Simulation summary

With PBE, we obtain for Zn2SSe [P3m1] (remark: without LO-TO splitting) a top optical phonon of 315 cm-1.

Calculations on hexagonal ZnGa [P-6m2, no. 187] (in the CdZn lattice) with PET-OMAD-S (machine-learned potential) (remark: doubtful: it relaxed to a cell whose proportions differ from the given one's by over 8%; without LO-TO splitting) yield a top optical phonon of 150 cm-1.

Calculations on hexagonal CoTe [P6_3/mmc, no. 194] (-1.5% (0001) biaxial strain) with MACE-MPA-0 (machine-learned potential) (remark: without LO-TO splitting) yield a top optical phonon of 232 cm-1.

Calculations on tetragonal Sn4RuIn [I4/mcm, no. 140] with PBE (remark: without LO-TO splitting) yield a top optical phonon of 157 cm-1.

Calculations on a sheet of HfSSe with PET-MAD-S 1.6 (machine-learned potential) (remark: without LO-TO splitting) yield a top optical phonon of 303 cm-1.

Calculations on rhombohedral ScInZn3O6 [R3m, no. 160] with MACE-MPA-0+D3(BJ) (machine-learned potential) (remark: without LO-TO splitting) yield a top optical phonon of 707 cm-1.

With r²SCAN, we obtain for zinc-blende GaAs (+1.5% (001) biaxial strain) (remark: without LO-TO splitting) a top optical phonon of 260 cm-1. Experiment gives unstrained GaAs (F-43m) a highest zone-centre phonon of 267.5 cm⁻¹ (zone-centre TO phonon).

Calculations on cubic SnZnAc2 [Fm-3m, no. 225] (+0.5% (001) biaxial strain) with r²SCAN (remark: without LO-TO splitting) yield a top optical phonon of 110 cm-1.

With SevenNet-0 (machine-learned potential), we obtain for NbWCo4 [F-43m] (remark: without LO-TO splitting) a top optical phonon of 360 cm-1.

With PBE, we obtain for hexagonal Li3P (remark: without LO-TO splitting) a top optical phonon of 483 cm-1.

Calculations on chalcopyrite-type ZnGeP2 (+1.5% [001] uniaxial strain) with PBEsol (remark: without LO-TO splitting) yield a top optical phonon of 382 cm-1. In experiments on unstrained ZnGeP2 (I-42d), the highest zone-centre phonon is 399 cm⁻¹ (optical phonon spectroscopy).

Calculations on Zn2HfSnO6 [R3] (at 8 GPa) with PBEsol (remark: without LO-TO splitting) yield a top optical phonon of 756 cm-1.

With r²SCAN, we obtain for monoclinic ZnCaCd2Mg2S6 [Cm, no. 8] (remark: without LO-TO splitting) a top optical phonon of 368 cm-1.

With LDA, we obtain for TiSi3Ge4 [P-43m] (remark: without LO-TO splitting) a top optical phonon of 371 cm-1.

With PBEsol, we obtain for trigonal Al5InN5P [P3m1, no. 156] (remark: without LO-TO splitting) a top optical phonon of 810 cm-1.

Calculations on tetragonal SnZnP2 [P-4m2, no. 115] with PBE (remark: without LO-TO splitting) yield a top optical phonon of 318 cm-1.